DFT results

[HSE06] MgCdSeTe (R3m), (11-20) surface, t_film = 11.0 Å: computed minimum direct energy gap = 2.511 eV
[HSE12] CdHgTe2 (P21/c), sheet, 3 layers: computed minimum direct energy gap = 1.668 eV
[HSE06] CdZn4S3Se2 (I-4m2): computed minimum direct energy gap = 2.449 eV
[PBEsol] scheelite LuVO4, (101) surface, t_film = 13.5 Å: computed minimum direct energy gap = 2.760 eV [measured: bulk LuVO4 (I41/amd): band gap = 3.79 eV (normal-incidence reflectance maximum)]
[mBEEF] BaCF (C2/m), (010) surface, t_film = 10.8 Å: computed minimum direct energy gap = 3.454 eV
[PBEsol] Sr2AsCl (R-3m): computed minimum direct energy gap = 1.298 eV
[HSE06] Sc2Se3 (P2_1/m), (010) surface, t_film = 3.8 Å: computed minimum direct energy gap = 2.793 eV [measured: bulk Sc2Se3 (Fddd): band gap = 2.13 eV]
[LDA] HfSn2S4Se2 (C2/m), sheet, thickness 1 layer: computed minimum direct energy gap = 0.619 eV
[HSE06+D3] ZrTeS4 (P2/m): computed minimum direct energy gap = 1.657 eV
[PBEsol] Ca2SnTe3 (Immm), (100) surface, t_film = 8.9 Å: computed minimum direct energy gap = 0.926 eV
[N12-SX] YInSe3 (P3m1): computed minimum direct energy gap = 1.522 eV, reciprocal of the direction-averaged inverse hole effective mass = 0.586 mₑ
[HSE12s+SOC] BaCaZnP2 (Cmc2_1), (100) surface, t_film = 6.3 Å: computed minimum direct energy gap = 1.193 eV
[r2SCAN] AgCuAl2Se4 (I-42m): computed minimum direct energy gap = 1.094 eV
[HSE06] Li2CaAg2P2 (R-3m), (10-11) surface, t_film = 3.6 Å: computed minimum direct energy gap = 0.529 eV
[HSEsol] BaLaS2F (P4/nmm), (100) surface, t_film = 6.3 Å: computed minimum direct energy gap = 1.176 eV
[PBEsol+D3(BJ)] Sb2S2Te (R3m), sheet, 2 layers: computed minimum direct energy gap = 0.451 eV
[PBEsol] ordered InP0.4As0.6 (C2) (remark: doubtful: the gap is so narrow that the bands may be crossed or inverted): computed minimum direct energy gap = 0.058 eV [measured: InP0.4As0.6 (alloy, F-43m): band gap = 0.79 eV (film, 77 K, photoluminescence)]
[HSE12] LiInSi2O6 clinopyroxene, (001) surface, t_film = 5.1 Å: computed minimum direct energy gap = 3.476 eV
[HSE03] PdSe6I2 (P-1), sheet, 4-layer: computed minimum direct energy gap = 1.540 eV
[HISS] pyrite-type MgO2: computed minimum direct energy gap = 7.937 eV [measured: MgO2 (Pa-3): optical gap = 4.41 eV (nanostructure, UV-Vis absorption)]
[HSEsol] MgZn2SSe2 (P3m1), (11-20) surface, t_film = 8.0 Å: computed minimum direct energy gap = 3.223 eV
[r²SCAN+D3(BJ)] SrTl2O2 (R-3m), sheet, thickness 1 layer: computed minimum direct energy gap = 2.668 eV
[HSE06] RbKSc2As2O (I4mm): computed minimum direct energy gap = 0.858 eV
[HSE06] FrNaH2 (P4/nmm), (100) surface, t_film = 4.5 Å: computed minimum direct energy gap = 3.653 eV
[HSE06] Ga3As2Sb (Cmc2_1), (110) surface, t_film = 8.1 Å: computed minimum direct energy gap = 2.026 eV
[HSEsol+SOC] AgSbS2 (Pnma), (100) surface, 12.3 Å film: computed minimum direct energy gap = 1.267 eV [measured: bulk AgSbS2 (miargyrite, monoclinic, Cc): band gap = 1.72 eV (powder, diffuse reflectance spectroscopy)]
[HSEsol] ScPbIO6 (P312), (11-20) surface, 10.7 Å film: computed minimum direct energy gap = 3.445 eV
[PBEsol] KVCl6 (F-43m), (110) surface, t_film = 6.8 Å: computed minimum direct energy gap = 0.881 eV
[r²SCAN-L] Mg2Si3O8 (C2/m), (110) surface, t_film = 9.4 Å: computed minimum direct energy gap = 4.703 eV
[HISS] Tl2PtCl4Br2 (I4/mmm), (101) surface, t_film = 5.7 Å: computed minimum direct energy gap = 3.488 eV
[evGW0@r²SCAN] TlCl (Fm-3m), (001) surface, t_film = 12.7 Å: computed minimum direct energy gap = 5.415 eV [measured: bulk TlCl (Pm-3m): smallest direct gap = 3.42 eV]
[HISS] HgSe (Pnma): computed minimum direct energy gap = 1.059 eV, reciprocal of the direction-averaged inverse hole effective mass = 0.248 mₑ [measured: HgSe (F-43m): band gap = 0.0 eV (zero-gap material); HgSe (zinc blende, F-43m): hole mass = 0.78 m_e (single value)]